First-principles data

Within HSE06 hybrid DFT, antipolar orthorhombic zirconia is found to have a calculated smallest direct gap of 5.534 eV. In experiments on ZrO2 (monoclinic, P21/c), the smallest direct gap is 5.3 eV (electron energy loss spectroscopy).
orthorhombic indium monosulfide [Pnnm, No. 58] (shear strain of +1.5% between the [010] and [001] directions) was studied in BLYP, where its mean electron effective mass equals 0.34 m_e. In the lab, unstrained InS (orthorhombic, Pnnm) shows an electron mass of 0.4 m_e.
rhombohedral Ge₃Bi₂Te₆ [R3m, No. 160] (under 2 GPa) was studied in rVV10, where its density of states within about 0.4 eV of the Fermi level equals 0.256 states/eV per atom.
Within PBE0, C6H10Br2N2Pt [P21/c] (at 4 GPa) is found to have a calculated smallest direct gap of 4.307 eV.